Simulation summary

Crystal; Symmetry; Case; expt.; Method; Atomic volume [Å^3/atom]
ordered In0.75Ga0.25Sb; I-42m; -; -; MACE-MPA-0 (machine-learned potential); 34
ordered CuIn0.5Ga0.5Se2; I-42m; -; -; HSEsol; 23
GaP; Cmc21; -; GaP (F-43m): volume 20.24 Å³/atom (diffraction); GFN1-xTB (tight binding); 23
In3Ga2AlP6; P3m1; -; -; DFT (r2SCAN); 23
IrAl; P4/mmm; -; -; PET-OMat-S (machine-learned potential); 14
ordered Sn0.5Si0.5O2; Cmmm; -; -; PET-OMAD-S+D3(BJ) (machine-learned potential); 10
Ca2Pd3In; R-3m; -; -; hybrid DFT (HSE06); 21
WPtAg; P4/nmm; -; -; MACE-MPA-0 (machine-learned potential); 16
Pt7Cu; Fm-3m; -; volume 14.77 Å³/atom (diffraction); WC; 15
Zr3SiS; Cmcm; -; -; hybrid DFT (HSE06); 19
Zn3AsI3; Pm; -; -; DFT (r2SCAN); 31
BaMg3S4; P6_3/mmc; -; -; SevenNet-0 (machine-learned potential); 21
Si4C3Ge; P-43m; -; -; DFT (r2SCAN); 13
TiAs2S6; R3; +0.75% equibiaxial strain in (0001); -; rVV10; 25
GeSi5C6; P31m; -; -; mBEEF; 10
RuAl5; P-3m1; -; -; DFT (PBEsol); 15